Task: estimate the PBE+D3(BJ) result for a freestanding sheet of WSSe in P-3m1, No. 164 (N = 3 layers).
Answer: calculated E_gap 0.9 eV
When WSSe (P3m1) is measured, the optical gap is 1.84 eV (film, 1 layer, photoluminescence band centre).

Task: estimate the PBE result for alpha-Ga2O3 in R-3c.
Answer: a-axis lattice constant 5.066 Å and lattice parameter c 13.64 Å
In the lab, it shows a = 4.982, c = 13.433 Å (powder).

Q: What does PBE give for the (100) surface plane of InScO3 in C2/m, No. 12 (11.6 Å thick film)?
A: The mean nearest-neighbour distance is 2.070 Å, the film thickness measured between the outermost atomic centers is 10.12 Å and the separation of the closest pair of atoms is 2.000 Å.

Q: What does PBE give for FeNi2ZnAl2 in Pm?
A: The calculated E_gap is 0.0 eV.

Q: What does r2SCAN give for HfO2 in P42/nmc, No. 137 (remark: doubtful: it includes the strain energy of another functional's geometry)?
A: The heat of formation is -3.9 eV per atom.
Experimentally, HfO2 (phase not stated) has a formation enthalpy of -271 kcal/mol (298 K).

Q: What does PBEsol give for the (100) surface plane of BaFe2PAs in I4mm, No. 107 (5.8 Å thick film) (remark: doubtful)?
A: The mean nearest-neighbour distance is 2.393 Å, the film thickness measured between the outermost atomic centers is 4.302 Å and the separation of the closest pair of atoms is 2.087 Å.

Task: estimate the HSE06@PBE result for the (10-10) surface plane of Al6SbAs5 in P31m, No. 157 (12.2 Å thick film).
Answer: calculated E_gap 2.0 eV

Task: estimate the PBEsol result for NaYBi in I4/mmm, No. 139.
Answer: density of states within about 0.2 eV of the Fermi energy 0.641 states/eV per atom